- Rb5AgTe3 [P-62m]: r2SCAN meta-GGA cell volume per atom 49.2 Å³/atom
- AlNbO4 [P-4m2]: SevenNet-l3i5 (machine-learned potential) cell volume per atom 10.2 Å³/atom
- TaNbN2 [P-6, no. 174], +3% [0001] uniaxial strain: DFT (PBE) cell volume per atom 11.8 Å³/atom
- AgBr [F-43m]: DFT-LDA cell volume per atom 27.4 Å³/atom [experiment: AgBr (Fm-3m): volume 24.04 Å³/atom (diffraction)]
- Mg4Ga2O7 [P6_3/mmc, no. 194], under 8 GPa pressure: MACE-MPA-0 (machine-learned potential) cell volume per atom 11.1 Å³/atom
- VMnFe4 [P-6m2, no. 187], +3% isotropic strain within the (0001) plane: MACE-MPA-0 (machine-learned potential) cell volume per atom 12.5 Å³/atom
- SnSi3O8 [Cmmm, no. 65]: rigid-ion Morse (force field) cell volume per atom 9.2 Å³/atom
- HgSe2 [Pa-3, no. 205]: DFT-LDA cell volume per atom 24.3 Å³/atom
- H [I4/mmm, no. 139], -2.4% [001] uniaxial strain: PET-MAD-S 1.6+D3(BJ) (machine-learned potential) cell volume per atom 13.6 Å³/atom
- Ta2SSe3 [R3m]: PBE+D3(BJ) cell volume per atom 20.6 Å³/atom
- YScN2 [P4/mmm], -1.5% uniaxial strain along [100]: DFT (PBEsol) cell volume per atom 12.7 Å³/atom
- ZnCdAl [P4mm, no. 99]: DFT (PBEsol) cell volume per atom 18.1 Å³/atom
- GeScInSe4 [I-4m2, no. 119], -3% [001] uniaxial strain: MACE-MPA-0 (machine-learned potential) cell volume per atom 24.2 Å³/atom
- Ge3STe2 [I4/mmm, no. 139]: DFT-LDA cell volume per atom 23.3 Å³/atom
- AgCuAs2Se2 [Pmn21]: DFT (PBE) cell volume per atom 24.2 Å³/atom
- Zn2SeTe [P-4m2], +1% biaxial strain in the (100) plane: DFT (PBEsol) cell volume per atom 25.4 Å³/atom